compound & symmetry & system & lab value & theory & remark & result \\
\hline
trigonal SnZr$_3$STe$_7$ & P3m1 & -2.4% (0001) biaxial strain & - & rVV10 & without LO-TO splitting & highest optical phonon frequency at Γ 265 cm⁻¹ \\
tetragonal MgIn$_2$SnN$_4$ & I$\bar{4}$2m & - & - & r²SCAN & - & lowest zone-center optical phonon frequency (negative if imaginary) 137.4 cm⁻¹ \\
zinc-blende BP & F-43m & -2.4% uniaxial strain along [001] & unstrained BP (zinc blende, F-43m): highest zone-centre phonon 794 cm⁻¹ (300 K, Raman scattering) & GGA-PBEsol & without LO-TO splitting & highest optical phonon frequency at Γ 822 cm⁻¹ \\
monoclinic BaCoS$_2$O$_8$ & C2/m & - & - & LDA+U & doubtful & hole conductivity effective mass (directional harmonic mean) 3.519 m0 \\
Cd5SSe4 & R3m & - & - & r2SCAN-L & - & calculated minimum direct band gap 0.849 eV \\
trigonal RbSrBiBr$_6$ & P312 & - & - & optPBE-vdW & - & V/N 41.4 Å^3/atom \\
orthorhombic MoRu & Pmma & - & - & r²SCAN & - & V/N 14.6 Å^3/atom \\
trigonal GeBi$_4$Te$_7$ & P$\bar{3}$m1 & uniaxial [11$\bar{2}$0] strain of -0.8% & - & r2SCAN+rVV10 & without LO-TO splitting & highest optical phonon frequency at Γ 153 cm⁻¹ \\
tetragonal HfNiGa & I4mm & - & - & r²SCAN & - & ρλ figure of merit for basal-plane transport 8.924 10⁻¹⁶ Ω m²; (ρλ)_c 11.36 10⁻¹⁶ Ω m² \\
rhombohedral Rb$_2$Cs$_2$HgP$_2$ & R$\bar{3}$m & - & - & GGA-PBEsol & without LO-TO splitting & highest optical phonon frequency at Γ 321 cm⁻¹ \\
monoclinic Al$_3$GaP$_2$Sb$_2$ & C2 & - & - & AK13 & - & m$_e$* 0.45 m0 \\
cubic ZrNbAl$_4$ & F$\bar{4}$3m & - & - & r²SCAN & without LO-TO splitting & highest optical phonon frequency at Γ 524 cm⁻¹ \\